DFT results

[r2SCAN] ZrScRh₁₀ [C2/m, #12], under uniaxial strain of -1.5% in the [100] direction: lowest optical phonon frequency at Γ (imaginary shown as negative) = 89.15 cm-1
[PET-OMAD-S (machine-learned potential)] Pd₄Se [P4̄2₁c, #114], under uniaxial strain of +3.6% in the [001] direction: lowest optical phonon frequency at Γ (imaginary shown as negative) = 64.15 cm-1
[PET-MAD-S 1.6 (machine-learned potential)] SrCaHgP₂ [Cmc2₁, #36]: lowest optical phonon frequency at Γ (imaginary shown as negative) = 51.73 cm-1, average κ_L at room temperature = 1.302 W/(m K), directionally averaged lattice thermal conductivity at room temperature without isotope scattering = 1.306 W/(m K)
[PET-OMAD-S+D3(BJ) (machine-learned potential)] hydrogen [Pa3̄, #205], P = 1 GPa: lowest optical phonon frequency at Γ (imaginary shown as negative) = -278.1 cm-1
[BLYP] zinc oxide, shear strain of +1.5% between the [11̄00] and [112̄0] directions: lowest optical phonon frequency at Γ (imaginary shown as negative) = 79.09 cm-1
[r2SCAN] SnGeSi6 [Pmm2], at 1 GPa: lowest optical phonon frequency at Γ (imaginary shown as negative) = 76.46 cm-1
[r2SCAN] RaAs₂O₆ [P3̄1m, #162]: lowest optical phonon frequency at Γ (imaginary shown as negative) = 81.43 cm-1, mean high-frequency relative permittivity = 3.322, zero-frequency electronic refractive index (directional average) = 1.823, signed birefringence (n_ε − n_ω) = -0.093
[r2SCAN] zinc selenide [I4/m, #87]: lowest optical phonon frequency at Γ (imaginary shown as negative) = 43.17 cm-1, mean high-frequency relative permittivity = 5.421, zero-frequency electronic refractive index (directional average) = 2.328 [lab value: ZnSe (F-43m): electronic permittivity 5.9, refractive index 2.4 (infrared)]
[PBEsol] L12 Pd₃Sn [Pm3̄m, #221], +3% (110) biaxial strain: lowest optical phonon frequency at Γ (imaginary shown as negative) = 94.47 cm-1
[PBEsol] ZrTiV₂Si₂ [P4mm, #99], constrained to the ZrTiTa₂Si₂ lattice: lowest optical phonon frequency at Γ (imaginary shown as negative) = 128.4 cm-1
[rVV10] InGaSSe [P6₃mc, #186], shear strain of +1.5% between the [11̄00] and [0001] directions: lowest optical phonon frequency at Γ (imaginary shown as negative) = 17.09 cm-1
[PET-OMat-S (machine-learned potential)] MnBeZn₂O₄ [I4̄2m, #121], under uniaxial strain of -2.4% in the [110] direction: lowest optical phonon frequency at Γ (imaginary shown as negative) = 140.4 cm-1